Q: What does PBE+D3(BJ) give for a neutral In-on-Al antisite defect in AlInO3 (P6_3/mmc, #194) (30-atom cell, chemical potentials of the pure elements) (remark: doubtful: it includes the strain energy of another functional's geometry)?
A: The energy of formation is 4.18 eV.

Task: estimate the PBEsol result for C15 Ir2Y.
Answer: near-Fermi-level density of states (DOS, window half-width ≈ 0.4 eV) 0.712 states/eV per atom

As measured, bulk Sb2SeTe2 (R-3m) has a band gap of 0.34 eV (296 K, optical transmission).
Q: What does r2SCAN+D3(BJ) give for a freestanding sheet of tetradymite-type Sb2SeTe2 (2-layer-thick film)?
A: The theoretical band gap Eg is 0.55 eV.

Q: What does PBE+D3 give for a ZnNaP(100) slab (P4/nmm, #129) (slab thickness = 8.0 Å)?
A: The EA is 2.57 eV.

Q: What does r²SCAN give for a lonsdaleite-type Sn(0001) slab (7.6-Å-thick slab passivated with hydrogen)?
A: The VBM depth below vacuum is 4.73 eV.

Task: estimate the optB88-vdW result for Fe replacing Zn in ordered Cd0.5Zn0.5O (Pmn2_1, #31) (substituted fraction x = 1/8) (remark: doubtful: the moment doesn't fit the electron count, so bands are partly filled on this k-mesh).
Answer: total spin magnetic moment of the cell 4.886 μB and maximum local spin moment 3.833 μB

Q: What does optB88-vdW give for the (11-20) surface of GeSi3C3Sn (P3m1) (8.4 Å film)?
A: The work function Φ is 4.69 eV.

Q: What does LAK give for a R8 Si(11-20) slab (R-3, #148) (11.8-Å-thick slab passivated with hydrogen)?
A: The VBM depth below vacuum is 4.79 eV.